DFT results

Formula	Symmetry	System	Method	Computed lowest direct bandgap [eV]	experiment
RbIrS₂	No. 166	-	SCAN	1.714	-
ScHfTaO₆	No. 102	-	GW (G0W0@r2SCAN)	5.366	-
Bi₂WO₆	No. 41	-	TASK	2.906	-
Ba₃MgO₄	No. 47	-	revPBE0	3.838	-
In3GaP3As	Amm2	+3% biaxial strain in the (001) plane, other dimensions held	DFT-r2SCAN	0.469	-
ordered Zn₀.₅Cd₀.₅P₂	No. 7	shear strain of +1.5% between the [010] and [001] directions	DFT-PBEsol	1.657	-
GaAl₂N₃	No. 71	at a pressure of 2 GPa	DFT-HSE06	4.344	GaAl2N3 (alloy, P63mc): band gap = 4.87 eV (film, optical transmittance and reflectance)
Al₇As₂Sb₅	No. 160	-	DFT-HSE06	1.121	-